Simulation summary

1. BAlP2 [#160], neutral Al monovacancy (VAl), 28 atoms/cell: LAK total spin magnetic moment of the cell 1 μB, maximum spin magnetic moment on a single atom 0.129 μB
2. Mo2As2O [#166], (0001) slab, slab thickness = 18.9 Å: DFT (PBE) mean density of states in a window of roughly ±0.2 eV centred on EF 0.818 states/eV per atom
3. Zr3CuAu3Pb2 [#189]: SevenNet-l3i5 (machine-learned potential) (remark: doubtful: it relaxed to a cell whose proportions differ from the given one's by over 8%) cell volume per atom 21 Å³ per atom
4. chromium tantalate [#65], (1 0 0) slab, slab thickness = 9.8 Å: DFT (PBE) surface energy γ 1.6 J m-2
5. Pd2Au3Ag [#12], (0 1 0) slab, slab thickness = 12.8 Å: r2SCAN meta-GGA work function 4.8 eV
6. ordered GeS0.5Te0.5 [#160], (11-20) slab, slab thickness = 4.0 Å: HSE06@PBE electron affinity (EA) 3.7 eV
7. austenite (iron): DFT (PBE) (remark: not the ground state) cell volume per atom 11 Å³ per atom; vs experimental value: volume = 11.89 Å³/atom (diffraction)
8. zinc aluminum selenide [#5]: DFT (PBEsol) cell volume per atom 24 Å³ per atom; vs experimental value: ZnAl2Se4 (I-4): volume = 23.58 Å³/atom (diffraction)
9. CuZnSe2 [R3m], (11-20) surface, 3.9 Å film: DFT (PBEsol) mean density of states in a window of roughly ±0.2 eV centred on EF 0.857 states/eV per atom
10. TaW2MoS8 [#25], Cl incorporated on the S sublattice (ClS) (next to 2 Ta and 1 W), 1 out of 16: r2SCAN+D3(BJ)-ATM mean density of states in a window of roughly ±0.4 eV centred on EF 0.124 states/eV per atom
11. ordered ZnS0.5Se0.25Te0.25 [#6]: r2SCAN meta-GGA hole effective mass (harmonic mean over directions) 0.330 m₀
12. Na4H3F [#123], (1 1 0) slab, slab thickness = 4.7 Å: PBEsol+D3(BJ) valence band maximum below the vacuum level 4.2 eV